[GFN1-xTB (tight binding)] TiSi5N8 (I-4) (remark: without LO-TO splitting): highest zone-center phonon frequency = 796 cm⁻¹
[GGA-PBE] SnGeO4 (Pmn2_1), +2% equibiaxial strain in (010): longest distance from Ge to its first shell of neighbours = 2.012 Å, strain normal to the (010) plane = -2.332 %
[PET-MAD-S 1.6 (machine-learned potential)] Suzuki phase Li6MgF8: volume = 9.0 Å³ per atom
[LDA] GaAlAsSb (P3m1) (remark: without LO-TO splitting): highest zone-center phonon frequency = 329 cm⁻¹
[r²SCAN] Sn3SiGe2 (Imm2), under biaxial strain of +2% in the (001) plane, other dimensions fixed: energy relative to the unstrained cell = 8.629 meV/atom, mean in-plane stress, positive in tension = 2.358 GPa
[GLLB-SC] B3As2Sb (Imm2): calculated smallest direct gap = 1.792 eV
[GGA-PBEsol] NaSn2 (I4/mmm): lowest optical phonon at the zone centre (negative if imaginary) = 102.0 cm⁻¹
[SevenNet-0 (machine-learned potential)] lead hafnium titanium oxide Pb2HfTiO6 (P4/mmm) (remark: without LO-TO splitting): highest zone-center phonon frequency = 715 cm⁻¹
[PET-OMat-S (machine-learned potential)] hafnium tantalum niobium carbide Hf2TaNb2C5 (C2/m): volume = 11.8 Å³ per atom
[HSE06@PBE] BeZnSe2 (P3m1), +1.5% shear strain between [0001] and [11-20]: calculated band gap = 3.13 eV
[GGA-PBE] Cu2FeSn (Amm2): longest distance from Cu to its first shell of neighbours = 2.979 Å
[SCAN] NiAuRuAl intermetallic (Pmmm), at a pressure of 9 GPa: density of states within about 0.2 eV of the Fermi level = 0.789 states/eV per atom, mean Fermi velocity = 2.726 10⁵ m/s
[GGA-PBEsol] Mg2Cd4Se3Te3 (P3m1), uniaxial strain ∥ [11-20]: -2.4%: lattice constant a = 4.429 Å, lattice constant c = 21.73 Å, density = 5.122 g/cm³, mean distance to the nearest neighbour = 2.652 Å, shortest distance from Te to its first shell of neighbours = 2.738 Å, longest distance from Te to its first shell of neighbours = 2.804 Å
[LDA] RhCo11 intermetallic (Pmm2): net magnetic moment = 1.46 μB per atom
[SevenNet-0 (machine-learned potential)] Fe2Co4InPb (R-3m) (remark: without LO-TO splitting): highest zone-center phonon frequency = 207 cm⁻¹
[TPSS] vanadium niobium oxide VNbO4 (Imm2) (remark: doubtful: it includes the strain energy of another functional's geometry): formation energy = -2.35 eV per atom
[PBE+D3(BJ)] indium gallium selenide InGaSe2 (R3m), +2% equibiaxial strain in (0001): volume = 27.3 Å³ per atom
[PET-OMAD-S (machine-learned potential)] Cu6AlPb intermetallic (Pmm2): formation energy = 0.02 eV per atom
[GGA-PBEsol] SnGeSe2, 2D sheet, +1.2% in-plane biaxial strain (remark: doubtful: the k-points may have missed a band edge, or a crossing of bands): calculated band gap = 1.18 eV
[PBE+D3(BJ)] CuP2SbSe6 (P-31c), -0.8% equibiaxial strain in (11-20): lattice constant a = 6.441 Å, lattice constant c = 12.78 Å, density = 5.180 g/cm³, mean distance to the nearest neighbour = 2.324 Å, shortest distance from Se to its first shell of neighbours = 2.214 Å, longest distance from Se to its first shell of neighbours = 2.215 Å
[GGA-PBEsol] NiPt (R-3m), at 1.5 GPa: lattice constant a = 2.673 Å, lattice constant c = 12.54 Å, density = 16.29 g/cm³, mean distance to the nearest neighbour = 2.598 Å, shortest distance from Pt to another atom = 2.598 Å
[WC] Co7PtPd6 intermetallic (P4/mmm), at a pressure of 4 GPa: net magnetic moment = 1.10 μB per atom
[PET-OMAD-S (machine-learned potential)] β-quartz SiO2, -1.5% equibiaxial strain in (11-20): volume = 13.7 Å³ per atom [experiment: unstrained SiO2 (P6222): volume = 13.23 Å³/atom (diffraction)]
[r²SCAN] Ga6P2As3Sb (Cm), +2.25% shear deformation between [100] and [010]: energy relative to the unstrained cell = 1.477 meV/atom, shear stress = 0.915 GPa
[LAK] silver niobium oxide Ag2Nb8O21 (C2/m): hole mass (harmonic mean over directions) = 2.654 m_e
[GGA-PBE] In2NBr (R3m), at a pressure of 1 GPa: volume = 24.6 Å³ per atom
[revPBE] t-HfO2, -3.6% equibiaxial strain in (100) (remark: doubtful): hole mass (harmonic mean over directions) = 1.377 m_e
[GGA-PBE] scandium aluminum oxide ScAlO3 (Cm): mean distance from the Al site to its first shell of neighbours = 1.914 Å
[PBE+D3(BJ)] tin zinc oxide SnZnO2 (P4mm) (remark: doubtful: the cell is unstable against strain in DFT): elastic constant C11 = 90.61 GPa, elastic constant C12 = 83.86 GPa, elastic constant C13 = 9.69 GPa, elastic constant C33 = 20.59 GPa, elastic constant C44 = -5.17 GPa
[revPBE] B2 AlPd (remark: without LO-TO splitting): highest zone-center phonon frequency = 221 cm⁻¹
[GGA-PBEsol] strontium hafnium tin oxide Sr2HfSnO6 (I4/m), -1% equibiaxial strain in (001): calculated band gap = 4.27 eV
[GGA-PBE] Zn5S2Se3 (I-4m2), +1% equibiaxial strain in (100): volume = 22.5 Å³ per atom